At the optB88-vdW level, CaF2-type CoSi₂ shows a calculated Eg of 0.0 eV.

At the HSE06 level, ordered Sc₀.₅Al₀.₅N in P3m1 (-4.5% equibiaxial strain in (0001)) shows a calculated Eg of 4.1 eV.

At the rSCAN level, rock-salt CaO in Fm-3m (-1.5% uniaxial strain along [001]) shows a calculated Eg of 4.1 eV. In experiments on unstrained CaO (Fm-3m), the band gap is 6.9 eV (direct, optical).

At the PBE0@PBE level, LiTaO₃ in P6₃22 shows a calculated Eg of 5.8 eV. Experimentally, LiTaO3 (near-stoichiometric ferroelectric LiTaO3, R3c) has an optical gap of 4.7 eV (UV-visible-NIR absorption).

At the WC level, B19 MoPt shows a calculated Eg of 0.0 eV.

At the TASK level, KZnSb in P6̄m2 (under biaxial strain of +4.5% in the (0001) plane, other dimensions fixed) shows a calculated Eg of 0.9 eV.

According to HSE06@PBE, InAl₂N₃ in I4̄m2 has a calculated Eg of 2.9 eV.

According to HSE06@PBE, MgO in Fm-3m has a calculated Eg of 6.5 eV. As measured, MgO (Fm-3m) has a band gap of 8.0 eV (probably optical gap).

According to PBEsol+SOC, LiI in P63/mmc has a calculated Eg of 4.0 eV. Experiment gives LiI (Fm-3m) an optical gap of 5.94 eV (lowest exciton peak).

According to PBEsol+D3, Cs₂NaSbCl₆ double perovskite has a calculated Eg of 3.0 eV.

At the PBEsol level, CaPb₂Bi₂ in P3̄m1 shows a calculated Eg of 0.0 eV.

At the LDA level, CsCl-type LiAg (under biaxial strain of +2% in the (110) plane, other dimensions fixed) shows a calculated Eg of 0.0 eV.